Q: What does DFT-PBE give for DyRu3B2 in P6/mmm?
A: The formation energy is -0.46 eV per atom.

Task: estimate the r²SCAN+U result for Mn$_{5}$CrO$_{8}$ in C2/m, #12.
Answer: formation energy -2.12 eV per atom

Experiment gives FeAsO4 (P21/c) a formation enthalpy of -899 kJ/mol (298.15 K, calorimetry).
Task: estimate the r²SCAN+U result for monoclinic ferric arsenate.
Answer: formation energy -1.54 eV per atom

Q: What does DFT-r2SCAN give for Be$_{3}$OF$_{4}$ in Ima2, #46?
A: The formation energy is -3.33 eV per atom.

Q: What does DFT-HSE06 give for CuScS$_{2}$ in P3m1, #156?
A: The formation energy is -1.49 eV per atom.

Q: What does DFT-r2SCAN give for PdCr$_{3}$O$_{8}$ in C2/m, #12?
A: The formation energy is -1.70 eV per atom.

Task: estimate the DFT-r2SCAN result for Li$_{5}$CoO$_{4}$ in Pmmn, #59.
Answer: formation energy -1.83 eV per atom

Q: What does DFT-r2SCAN give for HfTaN3 in Pnma?
A: The formation energy is -1.47 eV per atom.

Task: estimate the DFT-r2SCAN result for BaRh2Sn2 in P4/nmm (no spin).
Answer: formation energy -0.64 eV per atom

Q: What does r²SCAN+D4 give for CuAuBr$_{4}$ in P1, #1?
A: The formation energy is -0.27 eV per atom.

Task: estimate the DFT-r2SCAN result for gadolinium monosilicide (GdSi) in Pnma, #62.
Answer: formation energy -0.84 eV per atom

Q: What does r²SCAN+rVV10 give for K$_{4}$CuO$_{2}$I$_{2}$ in Fmmm, #69?
A: The formation energy is -1.39 eV per atom.

Q: What does DFT-HSE06 give for Ba$_{2}$NCl in R$\bar{3}$m, #166?
A: The formation energy is -1.40 eV per atom.

Q: What does r²SCAN+rVV10 give for KSn$_{2}$Br$_{5}$ in I4/mcm, #140?
A: The formation energy is -1.14 eV per atom.

Task: estimate the DFT-r2SCAN result for K$_{2}$CdO$_{2}$ in Pbcn, #60.
Answer: formation energy -1.30 eV per atom

Task: estimate the DFT-r2SCAN result for Y$_{3}$Ru in Pnma, #62.
Answer: formation energy -0.29 eV per atom